First-principles data

At the r²SCAN level, a 2D slab of InSbSe2Te (remark: doubtful) shows a CBM depth below vacuum of 5.07 eV. At the PBEsol level, CoPtNi2Cu2 [P3m1] (1 + 1 superlattice) shows a formation energy of 0.06 eV/atom. At the r2SCAN+D3(BJ) level, a 2D slab of cadmium bromide (parallel bilayer, Br-on-Cd stacking) shows a CBM depth below vacuum of 3.83 eV. At the PBEsol level, Fe2SbTe [P-6m2] shows a cell volume per atom of 16.8 Å^3/atom. At the PBEsol level, ZnSnO3 [R3m] shows a calculated bandgap of 0.00 eV. In the lab, ZnSnO3 (R-3) shows an optical gap of 3.7 eV (at an unstated temperature, by optical absorption). According to MACE-MPA-0 (machine-learned potential), Fe4RuPd [Cmme, orthorhombic] (superlattice, 2/2 stacking) has a formation energy of 0.12 eV/atom. According to PBE, ScVSiGe [Pm] (1 + 1 superlattice) has a cell volume per atom of 16.1 Å^3/atom. At the PBE+D3(BJ) level, a 2D slab of WSSe shows a formation energy of -0.65 eV/atom.